Calculated properties

VSn$_{2}$Se$_{6}$, nanosheet, +0.75% equibiaxial in-plane strain by r2SCAN → magnetic moment per atom 0.13 μ_B/atom
VPtHfTe$_{6}$ (space group P3m1) by PBE+D3(BJ) → magnetic moment per atom 0.17 μ_B/atom
MoMnCN (space group P-6m2), +3.38% [0001]/[1-100] shear strain by PBE → magnetic moment per atom 0.58 μ_B/atom
MnNbP (space group Pnma) by PBE → magnetic moment per atom 0.35 μ_B/atom
ScFe3Mn3Sn6 (space group P6mm), +1.5% biaxial strain in the (0001) plane, other dimensions held by PBE → magnetic moment per atom 1.09 μ_B/atom
Ba2ZrFeO6 (space group Fm-3m), at 12 GPa by r2SCAN → magnetic moment per atom 0.20 μ_B/atom
PtFeSr (space group Imma), [100] axis strained uniaxially by -1.2% by PBE → magnetic moment per atom 0.90 μ_B/atom
La2Mn3Ir3Ge4 (space group P2/m), +1.5% biaxial strain in the (001) plane, other dimensions held by PBE → magnetic moment per atom 0.63 μ_B/atom
Pd$_{3}$Co (space group Pm-3m) by PBE → magnetic moment per atom 0.76 μ_B/atom [experiment: Pd3Co (phase not stated): saturation moment per atom 0.84 μB]
Mn$_{3}$LiNaO$_{6}$ (space group C2) by PBEsol → magnetic moment per atom 0.45 μ_B/atom
VWO5 (space group Pmn21), +1.2% biaxial strain in the (001) plane by PBEsol → magnetic moment per atom 0.12 μ_B/atom
PdPtNi6 (space group P4/mmm), +2.25% shear strain between [001] and [110] by PBEsol → magnetic moment per atom 0.61 μ_B/atom
MnSe (space group I-4m2) by PBE+U → magnetic moment per atom 0.00 μ_B/atom
MnFePtNi (space group Pmm2), -0.5% biaxial strain in the (001) plane by PBEsol → magnetic moment per atom 0.00 μ_B/atom
D03 Fe$_{3}$Si by TPSS → magnetic moment per atom 1.23 μ_B/atom [experiment: saturation moment per atom 1.15 μB (D0_3, polycrystal, 300 K, MPMS magnetometry)]
PbAgPtMn (space group P-43m) by PBEsol → magnetic moment per atom 1.08 μ_B/atom
PtVTe$_{4}$ (space group P2/m) by PBE → magnetic moment per atom 0.28 μ_B/atom
Ca6ZnCoTi2O12 (space group R32) by LDA → magnetic moment per atom 0.14 μ_B/atom
FeSrSO$_{2}$ (space group P4/mmm) by PBEsol → magnetic moment per atom 0.71 μ_B/atom
Mo$_{4}$VSi$_{3}$ (space group I4/mcm) by PBE → magnetic moment per atom 0.00 μ_B/atom
NiCo$_{3}$Fe$_{2}$ (space group Cm), +1.5% biaxial strain parallel to (100) by PBE → magnetic moment per atom 1.84 μ_B/atom
cubic FeLaO$_{3}$ (space group Pm-3m), under 7.5 GPa by HSEsol (remark: doubtful) → magnetic moment per atom 1.00 μ_B/atom [experiment: FeLaO3 (orthorhombic perovskite, Pnma) at ambient pressure: saturation moment per atom 0.0088 μB (single crystal, in a saturating field, weak ferromagnetic moment of canted antiferromagnet)]
FeRuBr$_{6}$, nanosheet, -0.8% equibiaxial in-plane strain by PBE → magnetic moment per atom 0.61 μ_B/atom
CoC2N2S2, sheet, +6% uniaxial strain in its plane, at right angles to a shortest lattice vector, other dimensions held by HSE03 → magnetic moment per atom 0.14 μ_B/atom
Fe$_{3}$GeS$_{4}$O (space group P-6m2), fixed V$_{3}$GeS$_{4}$O cell by SCAN → magnetic moment per atom 1.33 μ_B/atom
Pt$_{3}$Co$_{3}$Fe$_{2}$ (space group P-4m2), +1.6% biaxial strain parallel to (001) by PBE → magnetic moment per atom 1.54 μ_B/atom
Co2CrFe3O8 (space group R-3m) by PBE → magnetic moment per atom 0.64 μ_B/atom [experiment: CoFe1.5Cr0.5O4 (alloy, Fd-3m): saturation moment per atom 0.416 μB (5 K, SQUID hysteresis loop to 5 T)]
VCuS$_{2}$ (space group P-3m1) by HSE06 (remark: not the ground state) → magnetic moment per atom 0.50 μ_B/atom
Sr4HfCr3O12 (space group Cmmm) by PBE+U → magnetic moment per atom 0.10 μ_B/atom
CrCuO$_{2}$ (space group R-3m) by PBEsol (remark: not the ground state) → magnetic moment per atom 0.75 μ_B/atom
NiCo$_{3}$Fe$_{4}$ (space group Cmmm) by r2SCAN → magnetic moment per atom 2.25 μ_B/atom
RuMgO$_{3}$ (space group R-3), fixed MgFeO$_{3}$ cell by LDA → magnetic moment per atom 0.00 μ_B/atom